DFT results

crystal  symmetry  functional  volume [Å³ per atom]  lab value
Zr6RhSb2 (zirconium rhodium antimonide)  P-62m, no. 189  DFT (r2SCAN)  21.8  -
ScHf2Zr8  P-1  DFT (r2SCAN)  23.4  -
Y-Pd-Zn compound Y2PdZn2  C2/m, no. 12  DFT (r2SCAN)  21.2  -
C1 Cl4 I1 Y4  C2/m, no. 12  r²SCAN+rVV10  25.3  -
As1 H1 Sr2  P21/c, no. 14  r²SCAN+rVV10  25.7  -
Sb2 Sc6 Se1 Te3  C2/m, no. 12  DFT (r2SCAN)  24.7  -
KPtGe2  Cmcm  DFT (r2SCAN)  23.4  -
La3Mg2Ge4 (lanthanum magnesium germanide)  C2/m, no. 12  DFT (r2SCAN)  24.6  -
Nb2Ru2Zn  Cmcm  DFT (r2SCAN)  15.3  -
Ce-Pd-Cd compound CePdCd  P-62m, no. 189  DFT (r2SCAN)  23.3  -
Rh4Zn2GaSi (rhodium zinc gallium silicide)  P4/mmm, no. 123  DFT (r2SCAN)  13.0  -
Tl3La2CeS6 (thallium lanthanum cerium sulfide)  C2/m, no. 12  r²SCAN+rVV10  28.6  -
Ca-Y-Mg-Ga compound CaYMgGa  F-43m, no. 216  DFT (r2SCAN)  25.4  -
O6 Si1 Sr1 Te1  P-31c, no. 163  DFT (r2SCAN)  12.8  -
C11H14Cl2O  P21, no. 4  r²SCAN+rVV10  9.5  -
Ac4N2S3  Pnnm  r²SCAN+rVV10  25.8  -
SrPd2SnSi (strontium palladium tin silicide)  P4/nmm, no. 129  DFT (r2SCAN)  20.6  -
K2GaB5O10·4H2O  C2221, no. 20  DFT (r2SCAN)  10.9  volume 11.22 Å³/atom (291 K, diffraction)
Zn-In compound ZnIn8  I4/mmm, no. 139  DFT (r2SCAN)  25.6  -
Tl3Pu2SnTe6 (thallium plutonium tin telluride)  C2/m, no. 12  r²SCAN+rVV10  34.9  -
ZnO (zinc oxide)  Pnma, no. 62  DFT (r2SCAN)  12.1  ZnO (P63mc): volume 11.90 Å³/atom (293 K, diffraction)
C20H32MnN6O12  P-1  r²SCAN+rVV10  8.9  -
Zr-In-Ga compound Zr12In3Ga  P4/mmm, no. 123  DFT (r2SCAN)  21.8  -
SrCaBiCmO6  P-1, no. 2  DFT (r2SCAN)  14.9  -
KNaCa2Cl6 (potassium sodium calcium chloride)  R3, no. 146  r²SCAN+rVV10  27.6  -
Hf2InGa  P4/mmm  DFT (r2SCAN)  19.7  -
Ge1 Rb4 Se6 Si1  Cm, no. 8  r²SCAN+rVV10  33.1  -
Ti-Mn-Pt compound Ti2MnPt3  P4/mmm, no. 123  DFT (r2SCAN)  15.2  -
Fe-Ni-Ir compound Fe3Ni2Ir4  C2/m, no. 12  DFT (r2SCAN)  12.8  -
Sr2DyBiO6 (strontium dysprosium bismuth oxide)  R-3, no. 148  DFT (r2SCAN)  14.9  -
Rh-Zn-In compound RhZnIn  Cmcm, no. 63  DFT (r2SCAN)  16.6  -
Ni4Pt2Ge (nickel platinum germanide)  P1, no. 1  DFT (r2SCAN)  12.5  -